DFT results

We ran PBEsol on ordered AlP0.5Sb0.5 (space group R3m) and found that its directionally averaged hole effective mass (harmonic mean) is 0.224 m0, its G_Hill is 35.23 GPa, its Young's modulus E in the Hill approximation is 89.62 GPa, its single-crystal elastic constant C11 is 117.4 GPa and its single-crystal elastic constant C12 is 40.51 GPa.
We ran r²SCAN on rock-salt SrS (space group Fm-3m) and found that its directionally averaged hole effective mass (harmonic mean) is 0.545 m0.
When tetragonal germanium disulphide (space group I-42d) is calculated with AM05 (remark: doubtful), the directionally averaged hole effective mass (harmonic mean) is 0.615 m0.
We ran PBE+D3(BJ) on zinc monoselenide (ZnSe) (external pressure of 1.5 GPa) and found that its directionally averaged hole effective mass (harmonic mean) is 0.233 m0. When ZnSe (F-43m) at ambient pressure is measured, the hole mass is 0.6 m_e (density-of-states).
We ran PBEsol on CuRhO2 (copper rhodium oxide) (space group R-3m) (lattice fixed to that of CuAlO2) (remark: doubtful) and found that its directionally averaged hole effective mass (harmonic mean) is 2.096 m0.
When HfPdSi (hafnium palladium silicide) (space group F-43m) is calculated with PBEsol, the directionally averaged hole effective mass (harmonic mean) is 0.533 m0, the G_Hill is 64.91 GPa, the Young's modulus E in the Hill approximation is 171.6 GPa, the single-crystal elastic constant C11 is 219.5 GPa and the single-crystal elastic constant C12 is 130.5 GPa.
We ran PBEsol on boron nitride (BN) (space group F-43m) (-1% biaxial strain parallel to (111)) and found that its directionally averaged hole effective mass (harmonic mean) is 0.532 m0, its G_Hill is 400.9 GPa, its Young's modulus E in the Hill approximation is 908.2 GPa, its energy difference ΔE with respect to the unstrained lattice is 4.073 meV atom⁻¹ and its ⟨σ∥⟩ (tension positive) is -11.12 GPa. Experimentally, unstrained BN (cubic (c-BN), F-43m) has a Young's modulus of 909 GPa. Experimentally, unstrained BN (zincblende, F-43m) has a shear modulus of 410 GPa (ceramic, resonance ultrasound spectroscopy with micromechanics correction).
When ordered Ga0.5Al0.5N (space group R3m) (-1.6% biaxial strain parallel to (0001)) is calculated with PBEsol, the directionally averaged hole effective mass (harmonic mean) is 0.500 m0, the G_Hill is 111.5 GPa, the Young's modulus E in the Hill approximation is 285.6 GPa, the single-crystal elastic constant C11 is 410.7 GPa and the single-crystal elastic constant C12 is 145.0 GPa.
We ran PBE+D3(BJ) on Mg4H5F3 (space group Imm2) and found that its directionally averaged hole effective mass (harmonic mean) is 1.323 m0 and its ΔE_mix vs. P42/mnm MgF2 and P42/mnm MgH2 is 25.88 meV atom⁻¹.
We ran vdW-DF-cx on K2NaRhF6 (space group Fm-3m) and found that its directionally averaged hole effective mass (harmonic mean) is 6.022 m0.
We ran PBEsol on Cs2AgSbCl6 double perovskite (space group Fm-3m) (+2.4% biaxial strain in the (111) plane) and found that its directionally averaged hole effective mass (harmonic mean) is 0.382 m0, its energy difference ΔE with respect to the unstrained lattice is 3.680 meV atom⁻¹ and its ⟨σ∥⟩ (tension positive) is 0.866 GPa.
We ran PBE on KO3Br (space group R3m) and found that its directionally averaged hole effective mass (harmonic mean) is 2.027 m0.
We ran LDA on zinc-blende cadmium monosulfide (space group F-43m) and found that its directionally averaged hole effective mass (harmonic mean) is 0.278 m0. Experiment gives CdS (P63mc) a hole mass of 0.8 m_e (density-of-states).
When ScF3 (space group Pm-3m) is calculated with r²SCAN (remark: doubtful), the directionally averaged hole effective mass (harmonic mean) is 3.726 m0.
When Mg3STe2 (space group I-4m2) is calculated with LDA, the directionally averaged hole effective mass (harmonic mean) is 0.448 m0.
When NaCl-type barium monosulfide ((111)-plane biaxial strain: +1.5%, cell clamped out of plane) is calculated with r²SCAN, the directionally averaged hole effective mass (harmonic mean) is 0.639 m0, the energy difference ΔE with respect to the unstrained lattice is 4.258 meV atom⁻¹ and the ⟨σ∥⟩ (tension positive) is 1.455 GPa.